DFT results

[DSH] Sc6WO12 (R-3, no. 148): calculated smallest direct gap = 5.631 eV
[MACE-MPA-0 (machine-learned potential)] Sr2AuO2I (R-3m): lowest optical phonon at the zone centre (negative if imaginary) = 43.03 cm⁻¹
[r²SCAN+D3(BJ)] Cs2AuAs (Cmcm, no. 63): volume = 35.9 Å³ per atom
[M05-2X] CsKMg2BiSb (Aem2, no. 39): calculated smallest direct gap = 3.034 eV
[SG4] Sc4AuAg2Cd (R-3m, no. 166): density of states within about 0.2 eV of the Fermi level = 0.877 states/eV per atom
[r²SCAN50] PbHfSe3 (Pm-3m, no. 221): volume = 26.8 Å³ per atom
[TASK] BeHg3SeTe3 (Amm2): onset of strong absorption (10 per μm) = 1.992 eV, reflectance at 589 nm = 32.26 %, refractive index at 589 nm = 3.513, extinction coefficient at 589 nm = 0.615, refractive index at 193 nm = 2.090, extinction coefficient at 193 nm = 1.530
[PBEsol] Zr2GeP3 (P-4m2) (remark: without LO-TO splitting): top optical phonon = 305 cm⁻¹
[r2SCAN] Na2AgTlF6 (R3, no. 146), 5 GPa: volume = 13.3 Å³ per atom
[LDA] ScAgGa (P-62m, no. 189) (remark: doubtful: it includes the strain energy of another functional's geometry): energy of formation = -0.46 eV per atom
[rev-vdW-DF2] InAlO3 (R3c, no. 161), under biaxial strain of -1.5% in the (0001) plane: mean electron mass = 0.31 electron masses
[r2SCAN] Mg3VRh4 (R-3m): lattice constant a = 4.336 Å, lattice constant c = 21.08 Å, density = 7.773 g/cm³, mean distance to the nearest neighbour = 2.580 Å
[r2SCAN] NiCuSn (Imma, no. 74), 4.5 GPa: lattice constant a = 4.765 Å, lattice constant b = 4.975 Å, lattice constant c = 7.057 Å, density = 9.566 g/cm³, mean distance to the nearest neighbour = 2.558 Å, mean distance from the Sn site to its 16 nearest neighbours = 2.911 Å
[optB86b-vdW] TiTaRu2Ga4 (P4mm, no. 99): energy of formation = -0.27 eV per atom
[r2SCAN] AlWTiHf2N5 (Imm2), +1% uniaxial strain along [010]: density of states within about 0.2 eV of the Fermi level = 0.359 states/eV per atom, energy relative to the unstrained cell = 1.625 meV/atom, uniaxial stress, positive in tension = 5.075 GPa
[PET-OMat-S (machine-learned potential)] InGa2Al2P5 (I-4m2), -1.5% biaxial strain in the (001) plane: energy relative to the unstrained cell = 3.737 meV/atom, mean in-plane stress, positive in tension = -1.854 GPa
[r2SCAN] Hf2Nb2WC5 (R3m, no. 160), under biaxial strain of +0.8% in the (0001) plane: lattice constant a = 3.220 Å, lattice constant c = 38.85 Å, density = 11.23 g/cm³, mean distance to the nearest neighbour = 2.253 Å, shortest distance from C to its first shell of neighbours = 2.214 Å, longest distance from C to its first shell of neighbours = 2.308 Å
[LDA] ordered Zn0.5Cd0.5Te (R3m, no. 160): hole mass (harmonic mean over directions) = 0.161 m_e
[PBE+U] MnFeV3O10 (C2/m, no. 12): largest spin moment on one atom = 4.560 μB
[PBEsol+DMFT] Mo2TaV3C4 (P-3m1): largest lasting moment of a d shell in the paramagnet = 0.203 μB, largest instantaneous moment of a d shell = 1.779 μB, mass enhancement of the quasiparticles = 1.180
[AM05] PbZn4Se5 (I-4m2, no. 119) (remark: doubtful: it includes the strain energy of another functional's geometry): energy of formation = -0.56 eV per atom
[r²SCAN+SOC] Zr4O2SbS (P-6m2, no. 187): density of states within about 0.2 eV of the Fermi level = 0.490 states/eV per atom
[HSE12s] HfNbCrN3 (C2/c) (remark: doubtful: it includes the strain energy of another functional's geometry): energy relative to the Imm2 order = -16.37 meV/atom
[r2SCAN] HfTa4N4 (I4/m, no. 87), constrained to the HfZr4N4 lattice: density of states within about 0.2 eV of the Fermi level = 0.503 states/eV per atom
[AM05] Y2W (I4/mmm, no. 139): density of states within about 0.2 eV of the Fermi level = 1.420 states/eV per atom, mean Fermi velocity = 3.465 10⁵ m/s
[PBEsol] MoP2 (Cmc21, no. 36), 9 GPa: density of states within about 0.2 eV of the Fermi level = 0.157 states/eV per atom
[PBEsol] delafossite AgInO2 (R-3m, no. 166) (remark: doubtful: the gap is so narrow that the bands may be inverted): hole mass (harmonic mean over directions) = 1.087 m_e
[PBEsol] UNCl (P4/nmm, no. 129), uniaxial strain ε = +1% along [001]: lattice constant a = 3.807 Å, lattice constant c = 7.039 Å, density = 9.359 g/cm³, mean distance to the nearest neighbour = 2.504 Å, shortest distance from Cl to its first shell of neighbours = 3.060 Å, longest distance from Cl to its first shell of neighbours = 3.274 Å [observed: unstrained UNCl (P4/nmm): a = 3.979, c = 6.811 Å (diffraction)]
[r²SCAN+D3(BJ)] InGaS3 (P63/mmc, no. 194): calculated smallest direct gap = 0.307 eV [observed: InGaS3 (P61): band gap = 2.73 eV (imaging spectroscopic ellipsometry)]
[vdW-DF-cx] SnPt2SSe5 (P3m1) (remark: doubtful: it includes the strain energy of another functional's geometry): energy of formation = -0.37 eV per atom
[r2SCAN] AlGa (Pm-3m): energy of formation = 0.16 eV per atom
[PET-OMat-S (machine-learned potential)] IrCo2Ni8 (C2/m, no. 12): shear modulus (Hill average) = 96.39 GPa, Young's modulus (Hill average) = 249.4 GPa, Poisson's ratio (Hill average) = 0.294, longitudinal speed of sound in a polycrystal = 5.602 km/s, transverse speed of sound in a polycrystal = 3.028 km/s, elastic Debye temperature = 449.8 K